HSE predicts that Zn2C (Fm-3m) has a calculated lowest direct band-gap energy E_dir of 0.843 eV.
GGA-PBEsol predicts that B1-MoN (Fm-3m) has a D_calc of 9.221 g/cm³, an average nearest-neighbor distance ⟨dNN⟩ of 2.147 Å, an a-axis length of 4.295 Å and a mean distance d_avg of the 6 nearest atoms from the Mo site of 2.147 Å. In the lab, MoN (B1 (rock-salt), Fm-3m) shows a = 4.21 Å (polycrystalline sputtered film, stoichiometric, X-ray diffraction). In the lab, MoN (hexagonal) shows a density of 9.2 g/cm³ (298 K).
GGA-PBEsol predicts that Co3Pd4Ni3 (Cm) (-1.6% uniaxial strain along [100]) has a volume of 12 Å³ per atom.
rev-vdW-DF2 predicts that GaSb (P4/nmm) has an E_form of 0.1 eV atom⁻¹. Experiment gives GaSb (F-43m) a formation enthalpy of -9.9 kcal/mol (298 K).
r²SCAN predicts that vacancy-ordered double perovskite K2TiCl6 (+1.6% uniaxial strain along [110], other dimensions held) has a calculated lowest direct band-gap energy E_dir of 2.422 eV.
AM05 gives Pt4GeSi3 (Pm) a calculated bandgap of 0.0 eV.
GGA-PBEsol predicts that ordered In0.5Al0.5N (P3m1) (+0.75% uniaxial strain along [0001]) (remark: without LO-TO splitting) has a highest optical phonon frequency at Γ of 700 cm-1.
DFT-LDA gives PdIn (Pm-3m) (-1% uniaxial strain along [110]) a density of electronic states g(E) within roughly 0.2 eV on either side of the Fermi level of 0.357 states/eV per atom and a Fermi velocity averaged over the Fermi surface of 10.21 10⁵ m/s.
GGA-PBEsol gives rhombohedral In2O3 (at 2 GPa) a volume of 13 Å³ per atom. When In2O3 (R-3c) at ambient pressure is measured, the volume is 12.61 Å³/atom (diffraction).
MACE-MPA-0 (machine-learned potential) gives HgBi2 (Fmmm) a volume of 32 Å³ per atom.
HSE06@PBE gives ordered GeS0.5Se0.5 (Pmn2_1) (+2.4% biaxial strain in the (010) plane) a calculated lowest direct band-gap energy E_dir of 1.632 eV. Experiment gives unstrained GeS0.5Se0.5 (alloy, Pnma) a smallest direct gap of 1.38 eV (polarised absorption and photoreflectance).
PET-OMat-S (machine-learned potential) gives LuHfNbAl (Pmm2) a volume of 21 Å³ per atom.